First-principles data

Calculations on C2MoSi [P-4m2, no. 115] (under 2.5 GPa) with r²SCAN yield a V/N of 11.6 Å³ per atom.
Calculations on Fe2PtNi9 [Cmmm] (+1.5% uniaxial strain along [001]) with MACE-MPA-0 (machine-learned potential) yield a V/N of 11.6 Å³ per atom.
With PET-OMat-S (machine-learned potential), we obtain for W2B [I4/mcm] (at 6 GPa) a V/N of 12.2 Å³ per atom. Measurements on W2B (I4/mcm) at ambient pressure find a volume of 12.26 Å³/atom (diffraction).
With GGA-PBEsol, we obtain for IrLu2Ru [Fm-3m, no. 225] a V/N of 17.9 Å³ per atom.
With GGA-PBEsol, we obtain for Co3Ni [I4/mmm, no. 139] (+2% uniaxial strain parallel to [110]) a V/N of 10.6 Å³ per atom.
Calculations on PuSe [Pm-3m] with SevenNet-l3i5 (machine-learned potential) yield a V/N of 23.9 Å³ per atom. In experiments on PuSe (Fm-3m), the volume is 24.05 Å³/atom (diffraction).
Calculations on C2V2Zr [Immm, no. 71] with HSE yield a V/N of 12.1 Å³ per atom.
With PBEsol+D3(BJ), we obtain for ordered Mg0.5Hg0.25Zn0.25S [Cm, no. 8] (+1.5% equibiaxial strain in (010)) a V/N of 22.0 Å³ per atom.